DFT results

K3BiTe3 in P2_13 was studied in HSE06+D3, where its ΔEf equals -0.90 eV/atom.
Within r2SCAN meta-GGA, Ac2Ni2Hg in Cmmm is found to have a ΔEf of -0.36 eV/atom.
Within r2SCAN meta-GGA, Dy4Ni3Ga in Pmm2 is found to have a ρ_calc of 9.08 g/cc, a decomposition energy (negative if stable) of 23 meV per atom and a D(EF) of 0.57 per eV per atom.
Within r²SCAN+rVV10, the (001) CuTeSeCl surface in P2_1/c is found to have an E_surf of 0.19 J m⁻².
Interstitial F in NbV2C2 in R-3m was studied in r2SCAN meta-GGA, where its Eb of one added F atom equals 1.58 eV, its change in cell volume induced by one extra fluorine atom equals 9.7 Å^3 and its change in total cell magnetisation on addition of one fluorine atom equals 0.00 μ_B.
HgZn3Se4 in P-43m was studied in derived from HSE06, and from the study of doping limits (r²SCAN+rVV10, against HSE06's band edges), where its energy span from the hole-doping limit to the electron-doping limit equals 1.93 eV.
La2Pt3Si in Pmm2 was studied in revTPSS, where its ρ_calc equals 11.32 g/cc and its D(EF) equals 0.53 per eV per atom.
Within r2SCAN meta-GGA, Ti6ZnGa in Pm-3 is found to have a ΔEf of -0.23 eV/atom.
TaTe3 in Cmcm was studied in vdW-DF-cx, where its ρ_calc equals 9.06 g/cc, its decomposition energy (negative if stable) equals -15 meV per atom and its D(EF) equals 0.44 per eV per atom.
Within HSE06 hybrid DFT, Bi4Cu4W7O29(SeO3) in P1 is found to have a computed band gap of 1.36 eV.
Cl(S) in BiSc3S6 in P2_1/m was studied in the study of a defect in HSE06 (with r²SCAN's lattice and size correction), where its donor level below the CBM (HSE06) equals 0.62 eV, its HSE06 acceptor ionisation energy of the defect, measured from the top of the valence band equals 1.78 eV and its HSE06 ionization energy of the deepest defect level, measured from the nearer band edge equals 0.62 eV.
The (311) surface of LiMg2Ga in Fm-3m was studied in r2SCAN meta-GGA, where its E_surf equals 0.64 J m⁻².
Li2ZnSiTe4 in I-42m was studied in HSE06 hybrid DFT, where its computed minimum direct band gap equals 1.84 eV, its computed band gap including spin-orbit coupling equals 1.59 eV, its ρ_calc equals 4.44 g/cc and its decomposition energy (negative if stable) equals 24 meV per atom.
Within r2SCAN meta-GGA, CdZn4O5 in I-4m2 is found to have a ρ_calc of 5.97 g/cc, a decomposition energy (negative if stable) of 37 meV per atom and an E_coh of 3.61 eV/atom.
In11Sb3O24 in P1 was studied in r2SCAN meta-GGA, where its shear modulus G equals 68 GPa and its tensile modulus equals 181 GPa.
The (010) surface of RaBe(AsO4)F in Cc was studied in band alignment in G0W0 (on r²SCAN's bands), where its G₀W₀ ionization energy (IE) of the lowest-energy facet equals 9.45 eV and its electron affinity χ of the lowest-energy surface from G_0W_0 equals 1.65 eV.
Within r2SCAN meta-GGA, YCu4Zn8 in I4/mmm is found to have a ΔEf of -0.23 eV/atom.
Within r2SCAN meta-GGA, the (11-21) hexagonal Pt2Si surface is found to have an E_surf of 1.44 J m⁻².
BaSn in Cmcm was studied in r2SCAN meta-GGA, where its magnetic moment per atom equals 0.00 Bohr magnetons per atom.
the (210) HfCrSi surface in Pnma was studied in PET-MAD, where its machine learning force field (MLFF) energy of nondissociative NH3 adsorption at MLFF-relaxed geometries equals -1.49 eV.
SrPdIn6 in P4/mmm was studied in r2SCAN meta-GGA, where its ΔEf equals -0.44 eV/atom.
LaCuTeSe in P21/c was studied in r2SCAN meta-GGA, where its electronic contribution to the dielectric constant from r2SCAN equals 11.17.
Within r²SCAN+rVV10, Zr2N2S in P6_3/mmc is found to have a ΔEf of -2.04 eV/atom.
Within HSE06+TS, InSbSe3 in Cmc2_1 (scheme: MBD-FI, parts: layers) is found to have a HSE06+TS exfoliation energy of 16.9 meV Å⁻².
Within HSEsol, Cs2PdI6 in I4/mmm is found to have a computed minimum direct band gap of 1.66 eV, a ρ_calc of 5.18 g/cc and a decomposition energy (negative if stable) of 5 meV per atom.
Within HSE06 hybrid DFT, La4Ti3O12 in R-3 is found to have a cell volume per atom of 12.2 Å3/atom. Experiment gives it a volume of 12.33 Å³/atom (diffraction).
CsMgCl3 in P6_3/mmc was studied in a hybrid's calculation of manganese's light (HSE06 ΔSCF on r²SCAN+U's structure, scaled to measurement), where its photon energy of Mn(II) emission equals 1.823 eV.
Within HSE06 hybrid DFT, monoclinic HfMo2O8 in C2/c is found to have a computed minimum direct band gap of 4.45 eV.
Within HSEsol, AgPb7Al16Te32 in I422 is found to have a cell volume per atom of 30.8 Å3/atom.
Heusler Ni2NbGa in Fm-3m was studied in r²SCAN+rVV10, where its elongation of the equilibrium crystal shape equals 1, its equilibrium morphology flatness equals 1, its Wulff area fraction of the main facet family equals 39 %, its weighted surface energy γ̄ (Wulff shape) equals 2.368 J m⁻², its E_form (5 nm NP) equals -0.132 eV/atom and its sphericity (Wulff construction) equals 0.97.
Within the study of a defect (r²SCAN+rVV10, along one configuration coordinate), C(N) in Sr2ZnAsN in P2_1/m is found to have a defect Huang-Rhys factor S of 10.9 and a RT width of the acceptor PL band of 0.335 eV.
Within HSE06 hybrid DFT, Bi4Te3S3 in R3m (remark: without spin-orbit coupling) is found to have a computed band gap of 0.74 eV. Measurements on Bi2Te1.5S1.5 (alloy, R-3m) find a band gap of 0.2 eV (ARPES at 10-80 K).